DFT results

| formula | symmetry | system | functional | remark | volume [Å³ per atom] | experimental value |
|---|---|---|---|---|---|---|
| CaV4O8 | R-3m | - | PBEsol | - | 12.0 | - |
| HfNbTi2O8 | Cm | +1.5% biaxial strain in the (001) plane | PBEsol | - | 13.2 | - |
| tetragonal yttrium lutetium aluminum oxide YLuAl2O6 | I-42m | - | MACE-MPA-0+D3(BJ) (machine-learned potential) | - | 9.9 | - |
| SnZr$_5$N$_8$ | F-43m | - | PET-OMat-S (machine-learned potential) | - | 13.8 | - |
| ordered Ga$_{0.75}$Al$_{0.25}$N | P3m1 | +2.4% biaxial strain in the (10-10) plane | PET-OMat-S (machine-learned potential) | - | 11.9 | - |
| Hf$_3$SSe$_5$ | P3m1 | - | PET-OMAD-S+D3(BJ) (machine-learned potential) | - | 22.1 | - |
| La$_2$CoZrO$_6$ | Fm-3m | - | r2SCAN+rVV10 | not the ground state | 12.9 | - |
| PZT 50/50 | P4mm | - | PBEsol | - | 13.5 | - |
| Ga$_3$Al$_3$NAs$_5$ | Pm | - | GFN1-xTB (tight binding) | - | 20.6 | - |
| CoCu | P-6m2 | - | PBE | - | 11.4 | - |
| Ti$_2$Pt$_3$S$_2$Se$_8$ | P-3m1 | - | GFN1-xTB (tight binding) | - | 18.4 | - |
| Mo$_2$Ti$_2$Si$_3$Ge | Pm | -0.5% biaxial strain in the (001) plane | PBEsol | - | 14.7 | - |
| ordered Mg$_{0.5}$Cd$_{0.5}$Te | Pmn2$_1$ | - | PET-OMat-S+D3(BJ) (machine-learned potential) | - | 33.9 | - |
| rhombohedral potassium niobate | - | +1% uniaxial strain along [11-20] | CHGNet 0.3.0 (machine-learned potential) | - | 13.7 | unstrained KNbO3 (P4mm): volume 12.98 Å³/atom (diffraction) |
| Cd5ZnS3Se3 | P3m1 | +0.5% biaxial strain in the (0001) plane | Stillinger-Weber (force field) | - | 25.4 | - |
| Cr$_3$MnSi$_4$ | R3 | - | PBE | doubtful | 12.0 | - |
| In2NBr | R3m | at 4 GPa | PBEsol | - | 21.1 | - |
| MnPtTe$_2$ | Pmma | -1% uniaxial strain along [100] | PET-OMat-S (machine-learned potential) | - | 22.0 | - |
| Ga$_2$Sn | P6$_3$/mmc | - | PBEsol | - | 21.0 | - |
| Ga$_2$NAs | R3m | - | PBE | - | 17.4 | - |
| scandium tantalate | P-4m2 | - | MACE-MPA-0 (machine-learned potential) | - | 10.8 | - |
| Hf$_2$W$_3$N$_5$ | R-3m | - | PBEsol | - | 10.5 | - |
| Li$_5$F$_3$Cl$_2$ | R-3m | at 1.5 GPa | PBEsol | - | 11.0 | - |
| Hf2CSi | Pmmn | - | PET-MAD-S 1.6 (machine-learned potential) | - | 15.6 | - |